Simulation summary

| formula | space group | case | experiment | method | remark | result |
|---|---|---|---|---|---|---|
| iron sesquioxide (Fe₂O₃) | C2/m | - | Fe2O3 (R-3c): Young's modulus 228 GPa (298 K); Fe2O3 (hematite, R-3c): shear modulus 95.2 GPa | r2SCAN+U+rVV10 | - | shear modulus μ 60 GPa; Young's modulus 160 GPa |
| CuAlSi₂P₄ | I-4 | - | - | r2SCAN | - | E_f -0.41 eV per atom |
| (10-14) KMn₃Sb₄ surface | P-3m1 | - | - | r2SCAN | - | E_vac − EF 3.50 eV |
| (21-30) alpha-zirconium surface | P6₃/mmc | - | Zr (α (hcp), P63/mmc): mean surface energy 1.9 J/m² | r2SCAN | - | surface formation energy 1.81 J m-2 |
| Li₆ZnGeSi₂Te₂Se₈ | C2 | - | - | r2SCAN+rVV10 | - | volumetric mass density 3.92 g/cm3; formation energy with respect to competing phases 33 meV per atom; cohesive energy Ec 3.47 eV per atom |
| NdCuGe | P6₃/mmc | - | - | r2SCAN | - | volumetric mass density 7.47 g/cm3; formation energy with respect to competing phases -66 meV per atom; N(EF) 0.31 per eV per atom |
| Rb₃CoSe₃ | Cmce | - | - | HSE06 | - | calculated minimum direct energy gap 1.42 eV; calculated E_gap with SO coupling 1.40 eV |
| Ag8Mo3O12(AsO4) | P-4m2 | - | - | r2SCAN | the magnetic order is undecided | magnetization M 0.04 μ_B/atom |
| LiRhAl₂ | Cmme | - | - | PBEsol | - | volumetric mass density 5.03 g/cm3; formation energy with respect to competing phases 58 meV per atom; N(EF) 0.09 per eV per atom |
| ScMg2Rh2 | I4/mmm | (001) surface, sites: 2 | - | the study of adsorption in the RPA (on RPBE's orbitals and structures) | - | ΔE_RPA(top − best non-top site) for CO -0.10 eV |
| Mg₃VS₄ | P-3m1 | - | - | r2SCAN+rVV10 | the magnetic order is undecided | maximum on-site magnetic moment 2.40 μ_B; net magnetization 0.09 T; magnetic energy difference ΔE = E_other − EFM (lowest-energy other order) -165 meV per magnetic atom |
| (011) Sr₃Ni₄Ir₂As₆ surface | Immm | ISPIN = 1 | - | r2SCAN | - | surface formation energy 0.50 J m-2 |